Calculations on Ag2Pt5Zr in #139 with SevenNet-l3i5 (machine-learned potential) (remark: without LO-TO splitting) yield a highest-frequency Γ mode without LO–TO splitting of 198 cm-1. With HSE06 hybrid DFT, we obtain for NbPt2S8Ti in #12 a DOS within ~0.4 eV of E_F of 0.211 states/eV per atom. Calculations on ordered CuGa2S3I0.5Br0.5 in #1 (at 1.5 GPa) with HSE06 hybrid DFT yield a longest Ga–neighbour distance in the first coordination sphere of 2.513 Å and a relative volume variation of -3.241 %. Calculations on ScSi2 in #225 with rSCAN yield a DOS within ~0.2 eV of E_F of 0.469 states/eV per atom and a Fermi-surface average of v_F of 7.905 10⁵ m/s. Calculations on NaRhSe2 in #166 with DFT (PBEsol) yield a Debye temperature from elastic wave velocities of 267.4 K. Calculations on KBe2BO3H2 in R32 with SevenNet-l3i5 (machine-learned potential) (remark: doubtful: it relaxed to a cell whose proportions differ from the given one's by over 8%) yield a mean atomic volume of 12 Å³ per atom. Calculations on S9Sb2Si3 in #176 (-2% biaxial strain in the (0001) plane) with rev-vdW-DF2 yield a mean atomic volume of 25 Å³ per atom. Calculations on CoCrPt2 in #123 with MACE-MPA-0 (machine-learned potential) yield a mean atomic volume of 14 Å³ per atom. As measured, it has a volume of 13.66 Å³/atom (diffraction). With rVV10, we obtain for Hf4S8Te2V in #156 an elastic stiffness coefficient c13 of 11.61 GPa, an elastic stiffness coefficient c33 of 42.67 GPa, an elastic stiffness coefficient c44 of 9.60 GPa, a largest single-site spin moment (m_max) of 1.285 μ_B and a polycrystalline Poisson's ratio ν (Hill average) of 0.253. Calculations on Pt2TiY in #123 (on the lattice of YHfPt2) with PBEsol+DMFT yield a theoretical band gap E_g of 0.0 eV. With MACE-MPA-0 (machine-learned potential), we obtain for As2AuNa5 in #166 a Hill shear modulus of 9.95 GPa, an E_VRH of 26.98 GPa, an elastic stiffness coefficient c11 of 54.58 GPa, an elastic stiffness coefficient c12 of 27.16 GPa, an elastic stiffness coefficient c13 of 12.87 GPa and an elastic stiffness coefficient c33 of 66.04 GPa. Calculations on Nb2WMo4 in Fmm2 (at 4 GPa) with r2SCAN meta-GGA yield a mean atomic volume of 16 Å³ per atom. Calculations on Au2FeGeSe4 in #31 with r2SCAN meta-GGA (remark: not the ground state; doubtful: it includes the strain energy of another functional's geometry) yield a ΔH_f of -0.1 eV per atom. Calculations on O12Sn3SrTi4 in #38 (-1% uniaxial strain along [010]) with PET-OMat-S (machine-learned potential) yield a mean atomic volume of 14 Å³ per atom. Calculations on C4H6 in #12 with OFR2 yield an electron effective mass of 0.69 m0. Calculations on In4ScY3 in #229 with DFT-LDA (remark: doubtful: it includes the strain energy of another functional's geometry) yield a ΔH_f of -0.5 eV per atom. Calculations on GeLaZn in #194 with WC yield a softest optical mode frequency at q = 0 (negative if unstable) of 62.63 cm-1. With HSE06 hybrid DFT, we obtain for AsBaFHg in #129 (at 3 GPa) a mean atomic volume of 22 Å³ per atom. With r2SCAN meta-GGA, we obtain for Sc2GeS4 in Fd-3m a ΔH_f of -1.6 eV per atom. Calculations on Al4N2PAs in Cm (on the lattice of Ga4N2PAs) with r2SCAN meta-GGA yield a theoretical band gap E_g of 0.0 eV. With BLYP, we obtain for AuCoO2 in #194 (-2.25% uniaxial strain along [0001], other dimensions held) a theoretical lowest direct bandgap of 0.828 eV. With r2SCAN meta-GGA, we obtain for AgGaTi in #194 (+1% biaxial strain in the (0001) plane) (remark: doubtful) an energy difference ΔE with respect to the unstrained lattice of 2.646 meV/atom. With r2SCAN meta-GGA, we obtain for Ni5GaAs in P4/mmm a ΔH_f of -0.3 eV per atom. Calculations on Co3Zr in #221 (on the lattice of ZrIr3) with SevenNet-l3i5 (machine-learned potential) yield a Hill shear modulus of 19.32 GPa, an E_VRH of 52.75 GPa, an elastic stiffness coefficient c11 of 79.82 GPa, an elastic stiffness coefficient c12 of 58.05 GPa, an elastic stiffness coefficient c44 of 28.35 GPa and a polycrystalline Poisson's ratio ν (Hill average) of 0.365.